{"formula": "WS2", "sg": "No. 194", "case": "+1.2% [11-20] uniaxial strain", "xc": "PBE+D3(BJ)", "average volume per atom [Å³ per atom]": 18, "experiment": "unstrained WS2 (P63/mmc): volume 17.68 Å³/atom (diffraction)"}
{"formula": "SnO2", "sg": "No. 180", "xc": "PET-OMat-S (machine-learned potential)", "average volume per atom [Å³ per atom]": 23, "experiment": "SnO2 (P42/mnm): volume 11.91 Å³/atom (diffraction)"}
{"formula": "HfAl2PbO6", "sg": "No. 123", "xc": "RPBE", "average volume per atom [Å³ per atom]": 11}
{"formula": "ZnPdPtCo", "sg": "No. 25", "case": "biaxially strained by -2% in the (100) plane", "xc": "DFT (PBE)", "average volume per atom [Å³ per atom]": 14}
{"formula": "Zn3MgS2Se2", "sg": "No. 156", "case": "-0.75% [0001] uniaxial strain", "xc": "DFT (PBE)", "average volume per atom [Å³ per atom]": 23}
{"formula": "MoSeS", "sg": "No. 187", "case": "biaxially strained by +1.5% in the (0001) plane", "xc": "PBE+D3(BJ)", "average volume per atom [Å³ per atom]": 19}
{"formula": "CuMgSrAs2", "sg": "No. 156", "xc": "DFT (PBEsol)", "average volume per atom [Å³ per atom]": 22}
{"formula": "Al12WNbTa2", "sg": "No. 47", "xc": "DFT (PBEsol)", "average volume per atom [Å³ per atom]": 15}